Simulation summary

With HSE06, we obtain for La4Ag3AuTe8 (space group P1) a calculated band-gap energy of 1.16 eV.
With r²SCAN+rVV10, we obtain for the (101) surface of LiMoOBrF4 (space group P1) a specific surface energy of 0.25 J/m².
Calculations on hexagonal yttrium oxysulfide (space group P-3m1) with HSE06 yield a calculated smallest direct band-gap energy E_g,dir of 4.39 eV.
Calculations on LaTh3C2As2 (space group R-3m) with PBEsol yield a compression modulus of 118 GPa.
With a calculation of the electrons' pair interaction (RPA screening on LDA's bands), we obtain for ordered Sn3Sb0.5As3.5 (space group R-3) a Coulomb parameter μ of 0.17.
Calculations on hexagonal yttrium indium oxide (space group P63cm) with r2SCAN yield a cell volume per atom of 14.0 Å^3/atom. As measured, it has a volume of 13.86 Å³/atom (diffraction).
Calculations on Sr2ZnAs2 (space group Ibam) with r²SCAN+rVV10 yield a compression modulus of 51 GPa.
With Boltzmann transport at a constant relaxation time (r²SCAN's bands fitted to HSE06's, with spin-orbit coupling), we obtain for Cs2VSbO6 (space group Pnma) (temperature: 900, bands: hse06, doping: 19) an n-type Seebeck coefficient S (10¹⁹ cm⁻³, 900 K, CRTA) of -505 uV/K, a transport effective mass at an electron density of 10¹⁹ cm⁻³ and 900 K of 1.63 m_e, a N_v*K* for 10¹⁹ electrons/cm³ at T = 900 K of 1.1, a doping-optimized n-type power factor at 900 K for a 10 fs scattering time of 22.1 μW/(cm K²), a (S²σ)_max for electron doping along the highest-PF axis (CRTA, τ = 10 fs, T = 900 K) of 66.3 μW/(cm K²) and a ratio of the maximum n-type power factor along the best axis to the worst-axis power factor at the same carrier concentration and 900 K of 692.8.
With G0W0 from r²SCAN, we obtain for LiHf2S4 (space group Fd-3m) a band narrowing at E_F from r2SCAN to G0W0 of 2 %, an occupied band width W_occ (G0W0 starting from r²SCAN) of 0.82 eV and a quasiparticle renormalization factor Z at E_F from G₀W₀ on top of r²SCAN of 0.64.
Calculations on Cu2BeO2 (space group I4/mmm) with r²SCAN+U yield a net spin moment of 0.00 μB per atom.
Calculations on Mg3Be2N3F (space group P21/m) with HSE06 yield a net spin moment of 0.00 μB per atom.
Calculations on Mg2Si2C2O3 (space group P-3m1) (temperature: 300, grain: 20) with Boltzmann equation in r²SCAN yield a mean κ_lat at room temperature obtained by solving the phonon Boltzmann equation with r2SCAN force constants of 41.57 W m-1 K-1, a lowest principal lattice thermal conductivity at room temperature from the phonon Boltzmann equation with r2SCAN force constants of 27.61 W m-1 K-1, an anisotropy factor κ_lat(max)/κ_lat(min) at room temperature from the BTE with the r2SCAN meta-GGA of 1.76, a mean ratio of phonon line width to phonon frequency at room temperature (DFT-BTE, r2SCAN) of 0.50 %, a wave-like tunneling fraction of the lattice thermal conductivity at room temperature from the Boltzmann transport equation with r2SCAN of 1.00 % and an average lattice thermal conductivity at room temperature for a grain size of 20 nm (r2SCAN) of 16.1 W m-1 K-1.
With PBEsol, we obtain for Fe2B5C7 (space group Amm2) a net spin moment of 0.00 μB per atom.
With r²SCAN+rVV10, we obtain for CsMn3AuTe4 (space group Ima2) a net spin moment of 0.00 μB per atom.
With ensemble Monte Carlo (on r²SCAN's valleys corrected by HSE06), we obtain for zincblende scandium phosphide (bands: hse06, direction: fastest, kelvin: 300, field: 100, length: 50) an electron drift velocity at 100 kV/cm of 0.28 10⁷ cm/s, an average energy per electron in an electric field of 100 kV/cm of 0.044 eV, an average electron velocity over the first 50 nm at 100 kV/cm of 0.27 10⁷ cm/s and a Monte Carlo electron mobility along the field of 37 cm²/Vs.
Calculations on ScZn3 (space group Pm-3m) with r2SCAN yield a net spin moment of 0.00 μB per atom.
With r²SCAN+rVV10, from the Fermi surface, we obtain for HgCdZn (space group C2/c) a direction-averaged plasma frequency of 6.77 eV.
Calculations on In2VTe4 (space group P-3m1) with r²SCAN+rVV10 yield a compression modulus of 29 GPa.
Calculations on B1 niobium carbide with isotropic Eliashberg theory in r²SCAN yield a T_c (isotropic Migdal–Eliashberg) of 16.3 K. As measured, it has a superconducting temperature of 12 K.
Calculations on NaCuO2 (sodium cuprate(III)) (space group Pnnm) (temperature: 300) with r²SCAN+U yield a c-axis lattice thermal conductivity at room temperature from the Boltzmann transport equation with r2SCAN+U of 35.90 W m-1 K-1.
With r2SCAN, we obtain for MgSnVO3F3 (space group Pmn21) a ΔE_f of -2.87 eV per atom.
Calculations on LuSi3O (space group P-3m1) (temperature: 300) with r²SCAN+rVV10 yield a mean κ_lat at room temperature with no phonon–isotope scattering (r2SCAN phonon BTE) of 16.77 W m-1 K-1, a r2SCAN BTE 4ph share of heat-carrying phonon scattering at room temperature of 4.5 % and a thermal-conductivity-weighted median phonon mean free path at room temperature from r2SCAN BTE calculations of 43.4 nm.
Calculations on K2HgSn (space group Cmcm) with r2SCAN yield a ΔE_f of -0.33 eV per atom.
With r²SCAN, of the electrons alone, at long wavelengths, we obtain for BS (space group R-3) a refractive index anisotropy (Δn) of 0.249 and a refractive index of 2.308.